{"formula": "alpha-zirconium phosphite", "xc": "r²SCAN", "formation energy from the elements [eV atom⁻¹]": -2.31}
{"formula": "RbAlP2O6Cl2", "sg": "P-3m1", "xc": "r²SCAN", "formation energy from the elements [eV atom⁻¹]": -2.36}
{"formula": "Cs2ZrO3", "sg": "Cmcm", "xc": "r²SCAN", "formation energy from the elements [eV atom⁻¹]": -2.67}
{"formula": "Chevrel-phase Mo6Se8Y", "xc": "r²SCAN", "formation energy from the elements [eV atom⁻¹]": -0.84}
{"formula": "trigonal Cu4I2Te", "sg": "P-3m1", "xc": "HSE06+D3", "formation energy from the elements [eV atom⁻¹]": -0.16}
{"formula": "Ruddlesden–Popper Cd2Cl7Cs3", "xc": "HSE06+D3", "formation energy from the elements [eV atom⁻¹]": -1.86}
{"formula": "rock-salt LaAs", "sg": "Fm-3m", "xc": "PBE", "formation energy from the elements [eV atom⁻¹]": -1.57, "observed": "formation enthalpy -73 kcal/mol (NaCl structure)"}
{"formula": "RhIrO3", "sg": "P21/c", "xc": "r²SCAN", "formation energy from the elements [eV atom⁻¹]": -0.72}
{"formula": "wurtzite aluminum arsenide", "xc": "r²SCAN+rVV10", "formation energy from the elements [eV atom⁻¹]": -0.60, "observed": "AlAs (F-43m): formation enthalpy -116.3 kJ/mol (298.15 K)"}
{"formula": "cubic GaInPd", "sg": "F-43m", "xc": "PBEsol", "formation energy from the elements [eV atom⁻¹]": -0.39}
{"formula": "AgLaOS", "sg": "P4/nmm", "xc": "r²SCAN", "formation energy from the elements [eV atom⁻¹]": -2.23}
{"formula": "Hf4IrTl", "sg": "P4/mmm", "xc": "r²SCAN", "formation energy from the elements [eV atom⁻¹]": -0.38}
{"formula": "monoclinic Ge4O14Pb3TiZn", "sg": "C2", "xc": "PBEsol", "formation energy from the elements [eV atom⁻¹]": -1.74}
{"formula": "trigonal C5Ga2Nb2Ti4", "sg": "P-3m1", "xc": "r²SCAN", "formation energy from the elements [eV atom⁻¹]": -0.79}
{"formula": "hexagonal As2CuLa2Rh", "sg": "P-6m2", "xc": "PBEsol", "formation energy from the elements [eV atom⁻¹]": -1.06}
{"formula": "CrB-type nickel monoboride", "xc": "r²SCAN", "formation energy from the elements [eV atom⁻¹]": -0.24, "observed": "formation enthalpy -0.2384 eV/atom (quoted from thermochemical reference data)"}
{"formula": "hexagonal Rh2Sn3Y3Zn", "sg": "P-62m", "xc": "r²SCAN", "formation energy from the elements [eV atom⁻¹]": -0.80}
{"formula": "tetragonal CoFeGa2", "sg": "I4/mmm", "xc": "r²SCAN", "formation energy from the elements [eV atom⁻¹]": -0.09}
{"formula": "orthorhombic BaNiSi", "sg": "Pnma", "xc": "r²SCAN", "formation energy from the elements [eV atom⁻¹]": -0.53}
{"formula": "LaMg2", "sg": "P63/mmc", "xc": "r²SCAN", "formation energy from the elements [eV atom⁻¹]": -0.14}
{"formula": "Na3Dy5Cl18", "sg": "Pm", "xc": "r²SCAN", "formation energy from the elements [eV atom⁻¹]": -2.46}
{"formula": "monoclinic CdCs4O3", "sg": "C2/c", "xc": "r²SCAN", "formation energy from the elements [eV atom⁻¹]": -1.21}
{"formula": "monoclinic Ba2NaO5V", "sg": "P21/m", "xc": "r²SCANh", "formation energy from the elements [eV atom⁻¹]": -2.81}
{"formula": "tetragonal Pt4ThU", "sg": "P4/nmm", "xc": "r²SCAN", "formation energy from the elements [eV atom⁻¹]": -1.14}
{"formula": "SrCo2Al9", "sg": "P6/mmm", "xc": "r²SCAN", "formation energy from the elements [eV atom⁻¹]": -0.40}
{"formula": "LuIrB4", "sg": "Cmmm", "xc": "r²SCAN", "formation energy from the elements [eV atom⁻¹]": -0.65}
{"formula": "orthorhombic B3Cl7N3Na7", "sg": "Pmm2", "xc": "r²SCAN", "formation energy from the elements [eV atom⁻¹]": -1.85}
{"formula": "rhombohedral CuLiO6Ta2", "sg": "R3", "xc": "r²SCAN", "formation energy from the elements [eV atom⁻¹]": -2.59}
{"formula": "1T-molybdenum disulfide", "xc": "r²SCAN+D4", "formation energy from the elements [eV atom⁻¹]": -0.70, "observed": "MoS2 (P63/mmc): formation enthalpy -276 kJ/mol"}
{"formula": "tetragonal AcGaIrSn2", "sg": "P4/nmm", "case": "treated as non-magnetic", "xc": "r²SCAN", "formation energy from the elements [eV atom⁻¹]": -0.52}
{"formula": "orthorhombic HfO8PbSi2", "sg": "Pmma", "xc": "r²SCAN+rVV10", "formation energy from the elements [eV atom⁻¹]": -2.72}
{"formula": "Hf2O7Sm2 pyrochlore", "xc": "r²SCAN", "formation energy from the elements [eV atom⁻¹]": -3.83}